Computed values

1. orthorhombic Rh5Ge3 (rhodium germanide) in Pbam: r²SCAN formation enthalpy -0.47 eV atom⁻¹
2. CsCl-type ScRu(111) surface: r²SCAN surface energy per unit area 2.15 J m⁻²
3. cubic ordered ZnSe0.25S0.75 in P-43m: r²SCAN mean atomic volume 20.3 A^3/atom
4. trigonal SbTe(0001) surface in P-3m1: r²SCAN+rVV10 valence band maximum below the vacuum level 4.49 eV
5. monoclinic MgNb2O6 (magnesium niobium oxide) in P2_1/c: r²SCAN formation enthalpy -2.96 eV atom⁻¹ [experiment: MgNb2O6 (Pbcn): formation enthalpy -2576 kJ/mol, or -2.966 eV/atom (powder, DSC heat of reaction of MgO with Nb2O5)]
6. quaternary Heusler TiFeCoAl(110) surface: HSE06, as a correction to r²SCAN+rVV10 ionization energy (HSE06) 4.83 eV, HSE06 electron affinity 3.38 eV
7. 24R-SiC: r²SCAN+rVV10 formation enthalpy -0.32 eV atom⁻¹ [experiment: SiC (cubic, beta, F-43m): formation enthalpy -65.3 kJ/mol, or -0.338 eV/atom (298.15 K)]
8. monoclinic ordered CuAlTe0.5Se1.5 in C2: r²SCANh theoretical VBM–CBM gap 2.08 eV